Computed values

1T-hafnium disulfide (P-3m1) by LDA -> volume 20.9 Å³/atom
monoclinic NaICl₂ (C2/c), +1% biaxial strain in the (001) plane by HSE06 -> lowest optical phonon at the zone centre (negative if imaginary) 31.80 cm⁻¹
Pd4Cu3 (R3) by PBEsol -> density of states within about 0.2 eV of the Fermi level 0.863 states/eV per atom, shear modulus (Hill average) 56.10 GPa, Young's modulus (Hill average) 153.0 GPa, elastic constant C11 283.9 GPa, elastic constant C12 146.4 GPa, elastic constant C13 132.2 GPa
orthorhombic Ga₄AgCuAs₂S₄ (C222) by PET-MAD-S 1.6 (machine-learned potential) -> energy of formation -0.57 eV/atom
HfNbPd (P4/nmm) by PET-OMat-S (machine-learned potential) (remark: without LO-TO splitting) -> top optical phonon 206 cm-1
tetragonal CdHgC₄N₄S₄ (I-4), on the lattice of HgZnC4N4S4 by PBEsol (remark: without LO-TO splitting) -> top optical phonon 2168 cm-1; vs experimental value: unstrained CdHgC4N4S4 (I-4): highest zone-centre phonon = 2120 cm⁻¹ (FTIR absorption)
rhombohedral HgMgO₂ (R-3m) by LDA -> calculated band gap 1.76 eV
monoclinic PdHfSi (C2/m) by r2SCAN -> energy of formation -0.90 eV/atom
orthorhombic PtZnMoTa (Pmmm) by optB88-vdW -> energy of formation -0.26 eV/atom
RbMg4Sb3 (P4/mmm) by HSE06 -> volume 31.4 Å³/atom
monoclinic Sn₂TiZrS₂Se₆ (Cm) by B1WC (remark: doubtful) -> calculated band gap 0.97 eV
tetragonal RbHS (rubidium hydrosulfide) (I4/m), on the lattice of CsHS by PBEsol (remark: without LO-TO splitting) -> top optical phonon 2364 cm-1